Y2Pt4ZnGa3 (P-4m2, no. 115), uniaxial strain ∥ [110]: -3.6%, transverse dimensions constant; GGA-PBEsol; density of electronic states g(E) within roughly 0.2 eV on either side of the Fermi level: 0.423 states/eV per atom; strain energy: 17.46 meV per atom; uniaxial normal stress (compression negative): -9.012 GPa
Mg5Be2Se3Te4 (R3m, no. 160); HSE; volume per atom: 27.1 A^3/atom
BaPbTa2O6 (P4/mmm); HSE; density of electronic states g(E) within roughly 0.2 eV on either side of the Fermi level: 0.214 states/eV per atom
KSbSe2 (P4/mbm); LAK; volume per atom: 30.9 A^3/atom; vs observed: KSbSe2 (P-1): volume = 30.48 Å³/atom (diffraction)
HfZrNi2Au2Al2 (P3m1, no. 156); r²SCAN; a: 4.246 Å; unit-cell parameter c: 8.365 Å; ρ_calc: 10.61 g/cm3; ⟨dNN⟩: 2.550 Å
SrFeAl2 (Cmcm, no. 63); MACE-MPA-0 (machine-learned potential) (remark: not the ground state); volume per atom: 21.2 A^3/atom
In5AsSb4 (I-4); r²SCAN; heat of formation: -0.27 eV per atom
NbCuNi (Pma2, no. 28); r²SCAN; a: 4.820 Å; lattice parameter b: 6.783 Å; unit-cell parameter c: 4.821 Å; ρ_calc: 9.066 g/cm3; ⟨dNN⟩: 2.508 Å
Co4Fe3Ni (P-4m2, no. 115), at p = 6 GPa; PBEsol+DMFT; largest local d moment surviving at long times in the paramagnet: 1.549 μB; largest instantaneous d-shell magnetic moment: 2.255 μB; QP mass enhancement: 2.581
NiPd2Fe (P4/mmm, no. 123), -1% isotropic strain within the (001) plane; r²SCAN; volume per atom: 13.2 A^3/atom
Ni2AuAl4 (R-3m, no. 166); SOGGA; density of electronic states g(E) within roughly 0.2 eV on either side of the Fermi level: 0.443 states/eV per atom
CdSiN2 (I-42d, no. 122); GGA-PBEsol; electron effective mass: 0.30 m_e
TiAgF6 (Fm-3m); r²SCAN; density of electronic states g(E) within roughly 0.2 eV on either side of the Fermi level: 0.679 states/eV per atom
LiBr (Pm-3m); GW (G0W0 from PBE); theoretical minimum direct band gap: 5.517 eV; vs observed: LiBr (NaCl structure, Fm-3m): band gap = 7.6 eV
ordered Sc3Te0.5Se0.5 (Amm2, no. 38); LAK; theoretical band gap: 0.00 eV
NiFe3O6 (Cmmm, no. 65), -1.5% axial strain in the [001] direction; MS0; net magnetization: 0.53 μ_B/atom
Cd3Zn2Se4Te (Imm2, no. 44); evGW0@PBEsol; theoretical band gap: 1.19 eV
C4H6N6O3 (C2/c), at 3 GPa; HSE06+D3; theoretical band gap: 3.48 eV
Li2Ta2Se3S (P3m1, no. 156); PET-OMat-S (machine-learned potential); compression modulus: 73 GPa
ordered Mg0.5Hg0.5Te (C2/c, no. 15); DSH; theoretical minimum direct band gap: 2.071 eV
ZrSi2 (P6422), on the lattice of TaSi2; SCAN; density of electronic states g(E) within roughly 0.2 eV on either side of the Fermi level: 0.400 states/eV per atom
Ga3AlNAs3 (Pmm2); PET-OMat-S (machine-learned potential); heat of formation: -0.29 eV per atom
Ni2AgSn (Amm2, no. 38); SevenNet-0 (machine-learned potential) (remark: doubtful: it relaxed to a cell whose proportions differ from the given one's by over 8%; without LO-TO splitting); highest optical phonon frequency at Γ: 231 cm-1
Hf7Mn2 (C2/m, no. 12); PET-OMat-S (machine-learned potential); volume per atom: 19.5 A^3/atom